Computed values

DFT-r2SCAN run on AlGa2 in Fm-3m finished: volume = 19.3 Å³ per atom
vdW-DF-cx run on TiSiC2 in No. 115 finished: volume = 11.8 Å³ per atom
MACE-MPA-0+D3(BJ) (machine-learned potential) run on rock-salt CaS in Fm-3m, +1% uniaxial strain along [001] finished: volume = 22.7 Å³ per atom [experimental value: unstrained CaS (Fm-3m): volume = 23.03 Å³/atom (diffraction)]
DFT-r2SCAN run on tetragonal BaO2 in I4/mmm, -1.2% biaxial strain in the (001) plane finished: volume = 16.3 Å³ per atom [experimental value: unstrained BaO2 (I4/mmm): volume = 16.33 Å³/atom (diffraction)]
DFT-PBEsol run on NiZrGe half-Heusler finished: volume = 16.4 Å³ per atom
DFT-r2SCAN run on SnNi2Ag in No. 225 finished: volume = 14.4 Å³ per atom
DFT-PBE run on Al3N2Sb in No. 156 finished: volume = 15.7 Å³ per atom
DFT-PBEsol run on HgK4P2 in No. 166 finished: volume = 34.9 Å³ per atom [experimental value: volume = 35.78 Å³/atom (diffraction)]
DFT-r2SCAN run on CuAu-ordered GaP0.5As0.5, (001) biaxial strain, ε = +0.75% finished: volume = 21.9 Å³ per atom
PW91 run on CuAl in No. 194 finished: volume = 15.6 Å³ per atom [experimental value: CuAl (C2/m): volume = 14.03 Å³/atom (diffraction)]
DFT-r2SCAN run on VZr2N3 in I4/mmm (remark: not the ground state; doubtful) finished: volume = 11.4 Å³ per atom
revPBE+D3 run on AlSb, under uniaxial strain of -3% in the [110] direction finished: volume = 29.2 Å³ per atom [experimental value: unstrained AlSb (F-43m): volume = 28.86 Å³/atom (diffraction)]